Compound; Space group; System; Method; Electron work function [eV]; experimental value
Ti5Ga3; P63/mcm; (0001) surface, ending in half a plane of Ti over Ti3Ga3; r²SCAN; 3.43; -
6R-tantalum(IV) selenide(0001); -; Se-terminated, with Ta beneath; r²SCAN+rVV10; 5.49; TaSe2 (P63/mmc): work function = 5.5 eV (film, 4 layers, in-situ ultraviolet photoemission)
L12 Fe3Al; Pm-3m; (110) surface, ending in FeAl over 2 Fe; r²SCAN; 4.03; -
Cu2C3S3(111); P-1; Cu-terminated, with Cu2C6S6 beneath; r²SCAN; 5.13; -
copper chromium zirconium sulfide CuCrZrS4; Imma; (011) surface, terminated by a half-occupied layer of Cr, with Cu beneath; r²SCAN; 4.99; -
Sr2IrO4 (distrontium iridium tetroxide); I4/mmm; (101) surface, terminated by a half-occupied layer of Sr, with O beneath; r²SCAN; 2.10; -
Sc-Au compound ScAu4; I4/m; (121) surface, ScAu4-terminated, with ScAu4 beneath; r²SCAN; 4.66; -
lanthanum gold selenide La5AuSe4; Immm; (001) surface, terminated by a half-occupied layer of LaSe, with LaSe, LaSe and LaSe beneath; r²SCAN+rVV10; 2.22; -
CsCl-type LaCd; Pm-3m; (100) surface, ending in La over Cd; r²SCAN; 2.90; -
iridium antimonide IrSb2; P2_1/c; (001) surface, Sb-terminated, with Sb and Ir beneath; r²SCAN; 4.61; -
Ba-Pd-In-Sn compound BaPdIn2Sn; I4mm; (101) surface, In-terminated, with Pd beneath; r²SCAN; 4.17; -
Fe4AlSi3; P4/mmm; (001) surface, ending in AlSi over 2 Fe; r²SCAN; 4.20; -
Sr-Pd-Au-In compound Sr2PdAuIn4; Amm2; (001) surface, Sr-terminated, with 2 In and Pd beneath; r²SCAN; 2.66; -
hafnium niobium carbide HfNb2C3; P-3m1; (10-11) surface, terminated by a half-occupied layer of C, with Hf beneath; r²SCAN; 3.84; -
Nb-Ni-Rh compound NbNi4Rh; F-43m; (100) surface, terminated by a half-occupied layer of Rh, with 2 Ni beneath; r²SCAN; 4.81; -
YHf2Sn; Cmcm; (110) surface, ending in Y over Hf; r²SCAN; 3.57; -
scandium zirconium oxide Sc6Zr2O; C2/m; (001) surface, terminated by a half-occupied layer of O, with 2 Sc beneath; r²SCAN; 3.44; -
rock-salt zirconium mononitride(111); Fm-3m; terminated by a half-occupied layer of Zr, with N beneath; r²SCAN; 3.85; ZrN (Fm-3m): work function = 3.9 eV
Ti4SiN3(10-11); P6_3/mmc; terminated by Si (out of TiSi), with Ti, Ti, N, TiN, Si (out of TiSi), N, Ti (out of TiSi), Ti, Ti (out of TiN), Ti, N, N, N and TiN beneath; r²SCAN; 3.26; -
cubic Laves phase LaRh2(100); -; terminated by 2 Rh, with La beneath; r²SCAN; 3.83; -
SrRuO3; I4/mcm; (001) surface, ending in SrO over RuO2; r²SCAN; 2.11; SrRuO3 (Pnma): work function = 4.95 eV
CaCr2Al10; P4/nmm; (210) surface, ending in Al (out of 4 Al) over Cr (out of CrAl), Al (out of CrAl), 3 Al (out of 4 Al) and 2 Al; r²SCAN; 4.19; -
TiTaGe2Sb2(101); P4mm; Sb-terminated, with Ge beneath; r²SCAN; 4.71; -
Sc-Cu-Au compound Sc2CuAu; Fm-3m; (110) surface, Sc2CuAu-terminated, with Sc2CuAu beneath; r²SCAN; 3.66; -